| Formula | Space group | System | experiment | Theory | Result |
|---|---|---|---|---|---|
| ZnAlPSe | R3m | - | - | r²SCAN+rVV10 | bulk modulus 79 GPa |
| Sn2O3 | R-3 | - | - | HSEsol | net moment 0.00 μB/atom |
| Li2ScZr4Se8(20-1) | C2/m | - | - | r2SCAN meta-GGA | surface energy 0.51 J/m2 |
| Sc18CO6N11 | Pmm2 | - | - | r2SCAN meta-GGA | shear modulus 156 GPa; Young's modulus 373 GPa |
| tetragonal scheelite BiVO4 | I41/a | (112) surface | - | r2SCAN meta-GGA | surface energy 0.52 J/m2 |
| Ti2WB2C2 | P-6m2 | - | - | r2SCAN meta-GGA | density 8.12 g/cm³; cohesive energy 7.13 eV/atom; states at Fermi level 0.538 per eV per atom |
| Bi3Se4 | R-3m | - | formation enthalpy = -0.3028 eV/atom (powder, 298 K, EMF of concentration cells) | r²SCAN+D4 | energy of formation -0.34 eV/atom |
| O3-LiCrO2 | - | - | bulk modulus = 161 GPa | r²SCAN+U | bulk modulus 138 GPa |